DFT results

* rutile MgF2 (space group P4_2/mnm): PET-MAD (a learned potential that was trained on r2SCAN), at its own relaxed structure and not DFT's V/N 11 Å3/atom [lab value: volume 10.87 Å³/atom (diffraction)]